r2SCAN run on triclinic CuRuO₃ in P1 finished: atomic volume = 10.3 Å^3/atom
r2SCAN+U run on CuZnNiO3 in Cm finished: ΔH_f = -1.18 eV per atom
r2SCAN+rVV10 run on monoclinic YBi₂SbTe₆ in P2₁/m finished: atomic volume = 32.6 Å^3/atom
r2SCAN+U run on monoclinic Sr₃CoRuO₆ in C2/c finished: density ρ = 5.78 g/cc, energy relative to competing phases = -5 meV atom⁻¹
r2SCAN run on triclinic ZnGa₂S₄ in P1̄ finished: atomic volume = 21.1 Å^3/atom
r2SCAN run on orthorhombic PdSi₃ in Cmc2₁ finished: atomic volume = 17.7 Å^3/atom
r2SCAN run on monoclinic Rb₃Mg₄Ga₄NOF₂₄(001) surface in Cm finished: γ_surf = 0.41 J/m2
PBEsol run on ThFe in P21/m finished: modulus of elasticity in shear = 21 GPa, tensile modulus = 59 GPa
r2SCAN+U run on rhombohedral CaMnAl₂O₆ in R3̄m finished: ΔH_f = -2.70 eV per atom
r2SCAN run on trigonal In₂HfGeTe₆ in P3 finished: net magnetic moment μ = 0.00 μB per atom
r2SCAN+U run on rhombohedral Fe₂AlVO₆ in R3 finished: modulus of elasticity in shear = 98 GPa, tensile modulus = 256 GPa
r2SCAN run on GaZrO4 in P-1 finished: ΔH_f = -2.66 eV per atom
r2SCAN+rVV10 run on CuSnP in P3m1 finished: density ρ = 6.35 g/cc, energy relative to competing phases = 55 meV atom⁻¹, energy of cohesion = 3.76 eV per atom, DOS(E_F) = 0.35 per eV per atom
r2SCAN+rVV10 run on orthorhombic PbO in Ibam finished: atomic volume = 19.3 Å^3/atom [expt.: PbO (P4/nmm): volume = 19.88 Å³/atom (300 K, diffraction)]
r2SCAN+U run on FeTiO3F in P21 finished: largest site-resolved magnetic moment = 3.94 μB, saturation magnetisation μ_0M_s = 0.00 T, E(lowest non-FM order) − E(FM) = -119 meV per magnetic atom
the RPA on formation and cohesion (on r2SCAN's orbitals) run on orthorhombic ScRhP in Pnma finished: atomisation energy per atom within the random phase approximation (RPA) = 5.62 eV per atom, energy of formation from the elements within the RPA = -1.31 eV per atom
r2SCAN+U run on Ni2SiO4 in Imma finished: density ρ = 5.21 g/cc [expt.: Ni2SiO4 (olivine, Pnma): density = 4.921 g/cm³ (from X-ray cell)]
r2SCAN run on tetragonal NbVO₅ in P4/n finished: density ρ = 4.03 g/cc, energy relative to competing phases = 7 meV atom⁻¹, energy of cohesion = 6.33 eV per atom
r2SCAN run on Be3Zr2O7 in P-421m finished: ΔH_f = -3.25 eV per atom
PBEsol run on Nb2Mn4Si5 in Ibam finished: incompressibility = 193 GPa
r2SCAN run on monoclinic WMo₂N in C2/m finished: density ρ = 12.47 g/cc, energy relative to competing phases = 53 meV atom⁻¹, energy of cohesion = 6.23 eV per atom, DOS(E_F) = 0.53 per eV per atom
r2SCAN run on triclinic TiWF₆ in P1̄ (remark: the magnetic order is undecided) finished: largest site-resolved magnetic moment = 1.41 μB, saturation magnetisation μ_0M_s = 0.42 T, E(lowest non-FM order) − E(FM) = 0.0 meV per magnetic atom
r2SCAN+U run on monoclinic CsFeO₂ in C2/c finished: atomic volume = 21.2 Å^3/atom
r2SCAN+rVV10 run on CrP in Pnma finished: ΔH_f = -0.58 eV per atom [expt.: formation enthalpy = -124.2 kJ/mol (298.15 K, chemical vapour transport equilibria)]